First-principles data

Li5BO4 in Pmmn; HSE06; calculated bandgap: 7.31 eV
Rb2LuInBr6 in P1; HSE06; calculated bandgap: 3.87 eV
KPbBrF2 in I4mm; r2SCAN+rVV10; calculated bandgap: 3.91 eV
K2SrTiO4 in I-4; r2SCANh; calculated bandgap: 4.76 eV
3R-copper aluminum oxide; HSE06; calculated bandgap: 3.49 eV
BiScS3 in R3c; HSE06; calculated bandgap: 2.43 eV
barium hexafluoroplumbate in R-3; HSE06; calculated bandgap: 5.36 eV
Na2Y2SnTe5 in R3m; HSE06; calculated bandgap: 1.36 eV
AgAuTe2 in P-3m1; r2SCAN+rVV10; calculated bandgap: 0.00 eV
Hf2SCl2 in R-3m; r2SCAN+rVV10; calculated bandgap: 0.21 eV
ZnGeF6 in R3; HSE06; calculated bandgap: 7.16 eV
RhIr2Te3Cl3 in C2/m; HSE06; calculated bandgap: 1.68 eV
V2MoB4 in Immm; r2SCAN; calculated bandgap: 0.00 eV
GdRh3C in Pm-3m; r2SCAN; calculated bandgap: 0.00 eV; vs lab value: band gap = 0 eV (metallic, no gap)
Na4SrSI4 in I4/mmm; HSE06; calculated bandgap: 4.19 eV
distrontium cerate in Pbam; HSE06; calculated bandgap: 4.18 eV